| crystal | symmetry | system | method | remark | result | measured |
|---|---|---|---|---|---|---|
| hexagonal LuInO3 | P63/mmc, no. 194 | - | AM05 | doubtful: it includes the strain energy of another functional's geometry | total energy with respect to the C2/m structure -21.53 meV atom⁻¹ | - |
| AlNbC2 | P63mc | - | PET-OMat-S (machine-learned potential) | - | V/N 13 Å^3/atom | - |
| orthorhombic CaCu3Zn2 | Cmmm, no. 65 | -1% biaxial strain in the (010) plane | DFT (PBE) | - | distance from copper to the furthest atom in its first coordination sphere 2.601 angstrom | - |
| trigonal TaGeC2 | P3m1, no. 156 | on the lattice of TaSiC2 | r2SCAN meta-GGA | doubtful | average DOS within approximately ±0.4 eV of the Fermi level 0.161 states/eV per atom | - |
| rhombohedral LiZr4N4Cl4 | R-3m, no. 166 | +1.5% biaxial strain in the (0001) plane, other dimensions held | PBE+D3(BJ) | - | average DOS within approximately ±0.4 eV of the Fermi level 0.149 states/eV per atom; energy relative to the unstrained structure 5.695 meV atom⁻¹; avg. in-plane stress (+ = tension) 3.733 GPa | - |
| SiO2 | P6222 | +1% uniaxial strain along [1-100] | r2SCAN meta-GGA | - | V/N 14 Å^3/atom | unstrained SiO2 (P6222): volume = 13.23 Å³/atom (diffraction) |
| trigonal AuNiPdSn | P3m1, no. 156 | -1.2% biaxial strain in the (11-20) plane | DFT (PBE) | - | V/N 19 Å^3/atom | - |
| Fe2AsI | - | two-dimensional structure, +0.5% uniaxial strain in its plane, at right angles to a shortest lattice vector | HSE06 hybrid DFT | doubtful: this k-mesh is coarse for a metal | work function Φ 5.3 eV | - |